CaGa2Al2 (I4/mmm): theory against experiment

Volume: calculated: DFT (PBE) 20.22 Å³/atom; DFT (r2SCAN) 19.7 Å³/atom | measured: 20.16 Å³/atom (diffraction)